Calculated properties

compound, space group, case, theory, remark, result, measured
L12 Pt3Zn, -, -, PET-MAD-S 1.6 (machine-learned potential), -, shear modulus (Hill average) 68.21 GPa; Young's modulus (Hill average) 184.7 GPa; elastic constant C11 264.5 GPa; elastic constant C12 183.5 GPa; elastic constant C44 96.71 GPa; Poisson's ratio (Hill average) 0.354, -
LiHgB2C2, P-3m1, -, MACE-MPA-0 (machine-learned potential), doubtful: it relaxed to a cell whose proportions differ from the given one's by over 8%, shear modulus (Hill average) 37.06 GPa; Young's modulus (Hill average) 98.52 GPa; elastic constant C11 385.1 GPa; elastic constant C12 146.3 GPa; elastic constant C13 8.74 GPa; elastic constant C33 75.98 GPa, -
LaSi2NbO8, I-4m2, -, MACE-MPA-0 (machine-learned potential), -, shear modulus (Hill average) 54.69 GPa; Young's modulus (Hill average) 147.5 GPa; elastic constant C11 268.1 GPa; elastic constant C12 46.67 GPa; elastic constant C13 122.9 GPa; elastic constant C33 417.4 GPa, -
copper antimony ditelluride (CuSbTe2), "P-4m2, #115", -, SevenNet-0 (machine-learned potential), -, shear modulus (Hill average) 4.03 GPa; Young's modulus (Hill average) 11.71 GPa; elastic constant C11 50.88 GPa; elastic constant C12 31.63 GPa; elastic constant C13 40.75 GPa; elastic constant C33 56.38 GPa, -
gallium monophosphide (GaP), "R-3m, #166", -, PBE+D3, -, shear modulus (Hill average) 50.09 GPa; Young's modulus (Hill average) 123.4 GPa; energy relative to the zinc blende structure 116.2 meV/atom; Poisson's ratio (Hill average) 0.232; Vickers hardness (empirical estimate) 7.564 GPa, "GaP (F-43m): shear modulus 55.3 GPa (isotropic average of measured elastic constants), Young's modulus 140 GPa, Poisson's ratio 0.31 (single crystal); GaP (sphalerite, F-43m): Knoop hardness 945 kgf/mm² (25 g load)"
YSc2InN4, "I-4m2, #119", -, MACE-MPA-0 (machine-learned potential), -, shear modulus (Hill average) 123.7 GPa; Young's modulus (Hill average) 302.5 GPa; elastic constant C11 342.8 GPa; elastic constant C12 100.5 GPa; elastic constant C13 111.9 GPa; elastic constant C33 305.4 GPa, -
MgGeO3, C2/m, on the lattice of MgSiO3, rigid-ion Morse (force field), -, shear modulus (Hill average) 73.26 GPa; Young's modulus (Hill average) 195.1 GPa; Poisson's ratio (Hill average) 0.332; longitudinal speed of sound in a polycrystal 7.831 km/s; transverse speed of sound in a polycrystal 3.931 km/s; elastic Debye temperature 606.2 K, "unstrained MgGeO3 (ilmenite structure, R-3): longitudinal speed of sound 7.97 km/s (polycrystal), transverse speed of sound 4.21 km/s (polycrystal)"
BaAgBi, "P63/mmc, #194", -, MACE-MPA-0 (machine-learned potential), -, shear modulus (Hill average) 19.58 GPa; Young's modulus (Hill average) 48.03 GPa; elastic constant C11 68.80 GPa; elastic constant C12 23.88 GPa; elastic constant C13 15.40 GPa; elastic constant C33 34.65 GPa, -
MgZn2O3, "P3m1, #156", -, MACE-MPA-0 (machine-learned potential), -, shear modulus (Hill average) 42.31 GPa; Young's modulus (Hill average) 114.3 GPa; elastic constant C11 193.2 GPa; elastic constant C12 108.5 GPa; elastic constant C13 91.23 GPa; elastic constant C33 183.3 GPa, -
Ti2S3Se, P3m1, on the lattice of Hf2S3Se, PBE+D3(BJ), -, shear modulus (Hill average) 16.87 GPa; Young's modulus (Hill average) 35.49 GPa; elastic constant C11 81.85 GPa; elastic constant C12 6.15 GPa; elastic constant C13 -2.19 GPa; elastic constant C33 9.01 GPa, -
In2Ga4AlP7, "Imm2, #44", -, GFN1-xTB (tight binding), -, shear modulus (Hill average) 34.78 GPa; Young's modulus (Hill average) 89.78 GPa; Poisson's ratio (Hill average) 0.290; Vickers hardness (empirical estimate) 5.252 GPa; longitudinal speed of sound in a polycrystal 5.522 km/s; transverse speed of sound in a polycrystal 3.000 km/s, -
Ag2AuIn3Sn2, Pm, -, SevenNet-l3i5 (machine-learned potential), -, shear modulus (Hill average) 6.24 GPa; Young's modulus (Hill average) 17.84 GPa, -
LiAgSe, "F-43m, #216", on the lattice of LiAgS, MACE-MPA-0 (machine-learned potential), -, shear modulus (Hill average) 12.95 GPa; Young's modulus (Hill average) 36.79 GPa; elastic constant C11 92.04 GPa; elastic constant C12 70.16 GPa; elastic constant C44 14.49 GPa; Poisson's ratio (Hill average) 0.421, -
CuAu-I ordered InGaAs2, P-4m2, -, GGA-PBEsol, "doubtful: the k-mesh, or the interpolation on it, may be too coarse", shear modulus (Hill average) 30.07 GPa; Young's modulus (Hill average) 78.31 GPa; elastic constant C11 108.1 GPa; elastic constant C12 40.30 GPa; Poisson's ratio (Hill average) 0.302; Vickers hardness (empirical estimate) 4.541 GPa, -
Bi3TeSe2, "P-3m1, #164", -, GFN1-xTB (tight binding), -, shear modulus (Hill average) 19.93 GPa; Young's modulus (Hill average) 53.41 GPa; elastic constant C11 86.06 GPa; elastic constant C12 39.16 GPa; elastic constant C13 46.49 GPa; elastic constant C33 66.74 GPa, -
aluminium arsenide (AlAs), "Pa-3, #205", -, LDA, -, shear modulus (Hill average) 45.03 GPa; Young's modulus (Hill average) 112.6 GPa; elastic constant C11 131.8 GPa; elastic constant C12 46.91 GPa; elastic constant C44 46.84 GPa, "AlAs (F-43m): shear modulus 42.4 GPa, Young's modulus 116 GPa"